At the PBE+D3 level, cubic caesium lead fluoride (biaxially strained by -0.75% in the (001) plane) shows a volume per atom of 23 Å3/atom. Experimentally, unstrained CsPbF3 (Pm-3m) has a volume of 22.12 Å³/atom (diffraction).
At the MACE-MPA-0 (machine-learned potential) level, monoclinic Ag9CuIn2Sn4 in Cm, No. 8 (under uniaxial strain of +2% in the [100] direction) shows a total energy per atom referenced to zero strain of 0.642 meV per atom and a uniaxial stress (tension positive) of 0.501 GPa.
According to PBEsol, tetragonal InGa2As3 in I-4m2, No. 119 (biaxially strained by +0.8% in the (001) plane) has a volume per atom of 25 Å3/atom.
According to r2SCAN, tetragonal TeMoO6 in P4/mbm, No. 127 (at p = 10 GPa) has a volumetric strain of -5.897 %.
According to PBEsol, tetragonal ordered Ba1.5Sr0.5ZrPbO6 in I4mm, No. 107 has a volume per atom of 15 Å3/atom.
According to PBE+D3(BJ), monoclinic BiSbS3 in Cm, No. 8 has a volume per atom of 24 Å3/atom.
At the r2SCAN level, Mg3P2 in Pn-3m shows a ΔEf of -0.6 eV atom⁻¹. Experimentally, Mg3P2 (cubic, Ia-3) has a formation enthalpy of -0.966 eV/atom.
At the HSE06 level, NiNbO4 in P2/c shows a maximum site-projected spin moment of 0.910 μ_B.
At the r2SCAN level, trigonal CuZnS2 in P3m1, No. 156 (+3% biaxial strain parallel to (0001), zero out-of-plane strain) shows a DOS near EF (about ±0.2 eV) of 0.520 states/eV per atom, an average electron speed at the Fermi level of 3.597 10⁵ m/s, a total energy per atom referenced to zero strain of 18.36 meV per atom and a mean in-plane stress σ∥ (positive = tensile) of 5.015 GPa.
According to PBEsol, an isolated sheet of ordered W0.5Mo0.5Se2 (strained +3% along both in-plane axes) has an ionization potential of 5.4 eV.
According to WC, trigonal CrWN2 in P3m1, No. 156 (P3m1 ordering, 6% unlike pairs) has a DOS near EF (about ±0.4 eV) of 0.556 states/eV per atom.
According to PBEsol, alpha-titanium (under uniaxial strain of +0.75% in the [0001] direction) has a mean ε_trans of -0.227 %.
At the PBE level, SrFePt in Imma shows a DOS near EF (about ±0.2 eV) of 0.757 states/eV per atom, a spin polarization near the Fermi level of -49.05 % and a maximum site-projected spin moment of 2.579 μ_B.
According to PET-MAD-S 1.6 (machine-learned potential), orthorhombic Ga3Sc2Sb5 in Imm2, No. 44 has a lowest q = 0 optical phonon frequency ν_opt (minus sign if imaginary) of 17.28 cm⁻¹.
At the PBE+D3(BJ) level, Ga2TeSe in P-6m2 (P-6m2 order with 35% unlike pairs) shows a volume per atom of 27 Å3/atom.
At the PBE level, rhombohedral ordered In0.5GaAl0.5O3 in R3, No. 146 (biaxially strained by -0.5% in the (0001) plane) shows a strain perpendicular to the (0001) plane of 0.358 %.
At the PBE level, orthorhombic titanium monosilicide (TiSi) in Cmmm, No. 65 (biaxially strained by -0.5% in the (010) plane) shows a DOS near EF (about ±0.2 eV) of 0.552 states/eV per atom, an average electron speed at the Fermi level of 4.361 10⁵ m/s, a total energy per atom referenced to zero strain of 0.490 meV per atom and a mean in-plane stress σ∥ (positive = tensile) of -1.059 GPa.
According to PBE, an isolated sheet of HfSSe has an ionization potential of 5.8 eV.
According to GFN1-xTB (tight binding), SiGe in I-4m2 has a hole eff. mass (directional harmonic avg.) of 0.175 m0.
At the PET-MAD-S 1.6 (machine-learned potential) level, HgZnSe2 in R3m (+0.8% biaxial strain in the (11-20) plane) shows a volume per atom of 26 Å3/atom.
According to PBEsol, Co3NiCu in R3m (+1.6% uniaxial strain along [0001]) (remark: doubtful) has a mean ε_trans of -0.313 %.
According to MACE-MPA-0 (machine-learned potential), tetragonal Ba3RhNbO7 in I4mm, No. 107 (remark: without LO-TO splitting) has a highest Γ-point phonon frequency of 618 cm⁻¹.
According to PBE, monoclinic elemental silicon (Si) in C2/m, No. 12 has a Hill-averaged shear modulus GH of 53.66 GPa, a Young's modulus (Voigt–Reuss–Hill average) of 131.8 GPa, a ν (Hill average) of 0.228, an empirically predicted hardness HV of 8.103 GPa and a polycrystalline longitudinal elastic wave velocity vl of 8.343 km s⁻¹. Experimentally, Si (Fd-3m) has a Poisson's ratio of 0.279, a microindentation hardness of 1150 kgf/mm² and a longitudinal speed of sound of 8.97 km/s. Experimentally, Si (diamond cubic, Fd-3m) has a shear modulus of 63.7 GPa (300 K, square root of c44(c11-c12)/2 from single-crystal constants). Experimentally, Si (phase not stated) has a Young's modulus of 160 GPa (membrane material).
At the GLLB-SC level, monoclinic ordered Ga0.625Al0.375N in Cm, No. 8 (under uniaxial strain of +0.75% in the [001] direction) shows a hole eff. mass (directional harmonic avg.) of 0.608 m0.
According to WC, tetragonal La2CrO6 in I-42m, No. 121 (biaxially strained by -0.5% in the (001) plane) has a me* of 1.37 m0.
At the r²SCAN+rVV10 level, trigonal PbSiN2 in P3m1, No. 156 (biaxially strained by -0.5% in the (0001) plane) (remark: doubtful) shows a me* of 0.59 m0.
According to HSE06, CuAu-ordered Ga2PAs in P-4m2 has a theoretical lowest direct band-gap energy E_dir of 1.722 eV. Experiment gives GaP0.5As0.5 (alloy, F-43m) a smallest direct gap of 2.04 eV (polycrystal, 1e+17 carriers per cm³, 300 K, electroreflectance).
At the PBE level, TiNiCuAl in P4mm shows a spin polarization near the Fermi level of 16.80 % and a maximum site-projected spin moment of 0.337 μ_B.
At the rev-vdW-DF2 level, ε-hafnium(II) hydride in I4/mmm, No. 139 shows a volume per atom of 9 Å3/atom. In experiments on it, the volume is 8.79 Å³/atom (diffraction).
At the PBEsol level, tetragonal AlWMo in I4mm, No. 107 shows an elastic constant C13 of 154.2 GPa, an elastic constant C33 of 305.5 GPa, an elastic constant C44 of 93.80 GPa, a direction-averaged ωp of 4.823 eV, a basal-plane Drude plasma energy ħω_p of 4.370 eV and a ħω_p,c of 5.621 eV.
According to LDA, hexagonal MoSb in P63/mmc, No. 194 has a DOS near EF (about ±0.2 eV) of 0.613 states/eV per atom.
At the r2SCAN level, rocksalt hafnium(III) nitride shows a volume per atom of 11 Å3/atom. When it is measured, the volume is 11.53 Å³/atom (diffraction).